Computed values

ordered Zr$_{1.5}$Ti$_{0.5}$CSn in No. 156, neutral tin-on-titanium antisite, 32-atom cell | LDA | mean density of states in a window of roughly ±0.4 eV centred on E$_{F}$ 0.426 states/eV per atom
Lu$_{2}$SiO$_{5}$ in No. 14, gallium-for-silicon substitution, 1 in 4 | WC | theoretical widest gap in the density of states around E$_{F}$ 3.683 eV | theoretical ε(lowest unoccupied) − ε(highest occupied) 0.318 eV; vs measured: undoped Lu2SiO5 (C2/c): optical gap = 6.6 eV (8 K)
ordered LiIn$_{0.5}$Ga$_{0.5}$S$_{2}$ in No. 82 | PBEsol | elastic modulus C$_{33}$ 60.90 GPa | elastic modulus C$_{44}$ 28.69 GPa | Poisson's ratio ν$_{H}$ in the Hill approximation 0.311 | polycrystalline longitudinal elastic wave velocity v$_{l}$ 4.590 km/s | transverse elastic wave velocity in the polycrystal 2.402 km/s | θ$_{D}$^el 289.8 K
Cr$_{2}$W$_{3}$ in No. 123, (110)-oriented surface, 8.6 Å film | TM | mean density of states in a window of roughly ±0.2 eV centred on E$_{F}$ 0.950 states/eV per atom